{"compound": "pyrite-type SiO₂", "system": "at 6 GPa", "method": "PBEsol", "remark": "without LO-TO splitting", "top zone-centre optical mode [cm-1]": 823, "measured": "SiO2 (rutile (stishovite), P42/mnm) at ambient pressure: highest zone-centre phonon 967 cm⁻¹ (Raman scattering)"}
{"compound": "Ag₂ZnSiS₂Te₂", "space_group": "C2", "method": "r2SCAN+SOC", "atomic volume [Å³/atom]": 24.8}
{"compound": "Ti₅Mo", "space_group": "P4/mmm", "method": "BLYP", "atomic volume [Å³/atom]": 17.4}
{"compound": "GaSe", "space_group": "C2/m", "system": "fixed GaTe cell", "method": "HSEsol", "calculated electronic band gap [eV]": 1.31, "measured": "unstrained GaSe (2H epsilon layered hexagonal, P-6m2): band gap 1.96 eV (300 K, photoconductivity spectroscopy)"}
{"compound": "Ba3Ta2O8", "space_group": "R-3m", "method": "HISS", "calculated electronic band gap [eV]": 6.85}
{"compound": "InGa₃P₂Sb₂", "space_group": "R3m", "method": "LDA", "formation energy from the elements [eV atom⁻¹]": -0.15}
{"compound": "NaCu₂PSe₃S", "space_group": "Cm", "method": "HSE06", "average distance from S to its 3 nearest neighbors [Å]": 2.234, "average distance from Se to its 3 nearest neighbors [Å]": 2.394}
{"compound": "MoPbO₂", "space_group": "C2/m", "method": "r2SCAN+rVV10", "longitudinal sound velocity vl (polycrystalline) [km/s]": 4.054, "transverse acoustic velocity vT in polycrystalline form [km/s]": 1.709, "ΘD (elastic) [K]": 229.6}
{"compound": "MgBi₂Te₄", "space_group": "R3̄m", "method": "rVV10", "elastic stiffness coefficient c13 [GPa]": 24.75, "elastic stiffness coefficient c33 [GPa]": 46.36, "elastic stiffness coefficient c44 [GPa]": 21.75, "νH": 0.276}
{"compound": "AuCu₂Zn", "space_group": "P4/mmm", "method": "PET-OMat-S (machine-learned potential)", "remark": "without LO-TO splitting", "top zone-centre optical mode [cm-1]": 194}
{"compound": "H₂AlCl₅", "space_group": "P1", "method": "r2SCAN+D3(BJ)", "atomic volume [Å³/atom]": 23.1}
{"compound": "Mo₂SnS₂Se₄", "space_group": "P3m1", "method": "r2SCAN", "remark": "doubtful: it includes the strain energy of another functional's geometry", "formation energy from the elements [eV atom⁻¹]": -0.52}
{"compound": "Sc2PdAu", "space_group": "P4/mmm", "method": "PET-OMAD-S (machine-learned potential)", "G_VRH [GPa]": 37.52, "VRH Young's modulus [GPa]": 101.2, "elastic stiffness coefficient c11 [GPa]": 143.8, "elastic stiffness coefficient c12 [GPa]": 93.82, "elastic stiffness coefficient c13 [GPa]": 95.43, "elastic stiffness coefficient c33 [GPa]": 142.0}
{"compound": "rhombohedral Ni₃C", "system": "(101̄0) in-plane biaxial strain of +1%", "method": "r2SCAN", "unit cell dimension c [Å]": 12.95, "mass per unit volume [g cm⁻³]": 8.082, "mean nearest-neighbour distance [Å]": 1.868, "minimum distance from Ni to its nearest neighbors [Å]": 1.867, "maximum first-shell bond length around nickel [Å]": 1.876, "ε⊥ (normal to the (101̄0) plane) [%]": -1.156, "measured": "unstrained Ni3C (R-3c): a = 4.553, c = 12.92 Å; unstrained Ni3C (trigonal, R-3c): density 7.957 g/cm³"}
{"compound": "MgScCu", "space_group": "P6̄2m", "system": "fixed MgScRh cell", "method": "r2SCAN", "density of states within about 0.2 eV of the Fermi energy [states/eV per atom]": 0.869}
{"compound": "W₂Ru₂CN", "space_group": "Imm2", "method": "PET-OMAD-S (machine-learned potential)", "G_VRH [GPa]": 117.6, "VRH Young's modulus [GPa]": 313.6, "νH": 0.333, "longitudinal sound velocity vl (polycrystalline) [km/s]": 5.806, "transverse acoustic velocity vT in polycrystalline form [km/s]": 2.903, "ΘD (elastic) [K]": 425.6}